First-principles data

monoclinic Ca4Nb2O9 (P2_1/c, monoclinic) by HSE -> calculated smallest direct band-gap energy Eg,dir 5.07 eV, crystallographic density Dx 4.25 g cm⁻³, decomposition energy (negative if stable) -37 meV per atom
orthorhombic BaZn2O3 (Immm, orthorhombic) by HSE -> calculated smallest direct band-gap energy Eg,dir 3.72 eV, calculated band gap including spin-orbit coupling 3.16 eV
Ba2SiTe4 (P21/m) by HSE -> calculated smallest direct band-gap energy Eg,dir 1.93 eV, crystallographic density Dx 5.07 g cm⁻³, decomposition energy (negative if stable) 0 meV per atom [measured: density 5.22 g/cm³ (monoclinic)]
tetragonal AgZn2InS4 (I-4, tetragonal) by HSE -> calculated smallest direct band-gap energy Eg,dir 2.10 eV, calculated band gap including spin-orbit coupling 2.09 eV [measured: Ag0.5In0.5ZnS2 (alloy): optical gap 1.95 eV (solid solution of ZnS and AgInS2)]
monoclinic Mg5CdS6 (C2/m, monoclinic) by HSE -> calculated smallest direct band-gap energy Eg,dir 3.08 eV, calculated band gap including spin-orbit coupling 3.07 eV, crystallographic density Dx 3.27 g cm⁻³, decomposition energy (negative if stable) 35 meV per atom
orthorhombic LaYO3 (Pnma) by HSE -> calculated smallest direct band-gap energy Eg,dir 6.33 eV
orthorhombic bismuth ferrite by HSE -> calculated smallest direct band-gap energy Eg,dir 3.00 eV
monoclinic Sr2Bi2O5 (P2_1/m, monoclinic) by r²SCAN -> calculated smallest direct band-gap energy Eg,dir 2.73 eV
RbAlO2 (Fd-3m) by HSE -> calculated smallest direct band-gap energy Eg,dir 5.14 eV
Cd2Ge2As3P (C2) by HSE -> calculated smallest direct band-gap energy Eg,dir 0.74 eV
monoclinic ordered ZnSiAs0.5P1.5 (C2, monoclinic) by HSE -> calculated smallest direct band-gap energy Eg,dir 1.87 eV
orthorhombic AsHS2 (Pna2_1, orthorhombic) by GGA-PBEsol -> calculated smallest direct band-gap energy Eg,dir 2.08 eV
GaNb3O9 (Pmc21) by HSE -> calculated smallest direct band-gap energy Eg,dir 4.07 eV, calculated band gap including spin-orbit coupling 4.05 eV
orthorhombic lanthanum ferrite (Pnma, orthorhombic) by HSE -> calculated smallest direct band-gap energy Eg,dir 3.66 eV, calculated band gap including spin-orbit coupling 3.65 eV
trigonal SrZn2As2 (P-3m1, trigonal) by HSE -> calculated smallest direct band-gap energy Eg,dir 1.14 eV, calculated band gap including spin-orbit coupling 1.03 eV
monoclinic Cu2HgSiTeS3 (Cm, monoclinic) by HSE -> calculated smallest direct band-gap energy Eg,dir 1.25 eV
hexagonal LuAuS2 (P6_3/mmc, hexagonal) by HSE -> calculated smallest direct band-gap energy Eg,dir 2.89 eV
orthorhombic Y3GaO6 (Cmc2_1, orthorhombic) by PBE0 -> calculated smallest direct band-gap energy Eg,dir 6.33 eV, crystallographic density Dx 5.44 g cm⁻³, decomposition energy (negative if stable) 5 meV per atom [measured: band gap 5.49 eV (powder, UV-visible absorption)]
cubic Cu4ZrTe4 (P-43m, cubic) by HSE -> calculated smallest direct band-gap energy Eg,dir 2.27 eV
orthorhombic LuAP by HSE -> calculated smallest direct band-gap energy Eg,dir 7.72 eV, calculated band gap including spin-orbit coupling 7.68 eV
trigonal Ba2CaO3 (P-3m1, trigonal) by r²SCAN -> calculated smallest direct band-gap energy Eg,dir 2.83 eV
Co2Sn3Te3 (R-3) by HSE -> calculated smallest direct band-gap energy Eg,dir 1.09 eV
orthorhombic Ba2Sc2O5 (Pbam, orthorhombic) by HSE -> calculated smallest direct band-gap energy Eg,dir 4.32 eV, calculated band gap including spin-orbit coupling 4.17 eV
tetragonal TmMoO4 (I4_1/amd, tetragonal) by HSE (remark: 4f levels left out) -> calculated smallest direct band-gap energy Eg,dir 1.49 eV